Formula, Symmetry, System, Method, V/N [Å³ per atom], measured
SeMoS6, P4/mmm, at 4 GPa, PET-OMat-S (machine-learned potential), 25.4, -
AsCl5, P21/c, -, optB88-vdW, 28.2, -
orthorhombic ZnSiN2, -, +0.5% biaxial strain in the (001) plane, r2SCAN meta-GGA, 10.4, -
Hf5SiN8, I-4, -, PET-OMat-S (machine-learned potential), 13.2, -
CuH2AsO4, Pna21, -1.5% uniaxial strain along [010], DFT (PBE), 12.9, -
Be15V6Ni8, Fm-3m, -, DFT (PBE), 9.6, -
WMoGe2Si2, C2/m, -1.5% biaxial strain in the (010) plane, DFT (PBEsol), 13.8, -
ordered K0.5Li0.5TaO3, R32, at 4 GPa, SevenNet-0 (machine-learned potential), 12.0, -
ZrSi, Cmmm, -, DFT (PBE), 18.2, ZrSi (Cmcm): volume = 17.49 Å³/atom (diffraction)
CaPd2Si2, I4/mmm, -, SevenNet-l3i5 (machine-learned potential), 17.7, -
SiCO4, P21, -, rSCAN, 10.5, -
HfSi3C4, P3m1, -, GFN1-xTB (tight binding), 12.5, -
In3GaAl2N6, P3m1, +1% biaxial strain in the (10-10) plane, r2SCAN meta-GGA, 13.3, -
Au3Cu3Sn2, Amm2, -, PET-OMat-S (machine-learned potential), 17.5, -
cubic perovskite BaRuO3, Pm-3m, -, AM05, 12.7, BaRuO3 (R-3m): volume = 13.78 Å³/atom (diffraction)
ordered Si1.5Ge0.5C, I-4m2, -1.5% biaxial strain in the (001) plane, PET-OMAD-S (machine-learned potential), 13.0, -
TaMnRuAl, F-43m, -, vdW-DF-cx, 13.8, -
InScO3, C2/m, +3% biaxial strain in the (010) plane, PET-OMAD-S (machine-learned potential), 13.1, -
BaPbOS, R3m, -, RPBE, 26.0, -
Ag6AlAs, Pmm2, -, DFT (PBE), 17.7, -
ordered Mg0.2Cd0.8O, R-3m, -, MACE-MPA-0 (machine-learned potential), 12.8, -
ε-FeSi, P213, at 2 GPa, DFT-LDA, 10.4, -
La2FeTiO6, Fm-3m, -, r2SCAN meta-GGA, 12.1, -
Hf3Mo3C2N4, P3m1, -, PET-MAD-S 1.6 (machine-learned potential), 11.2, -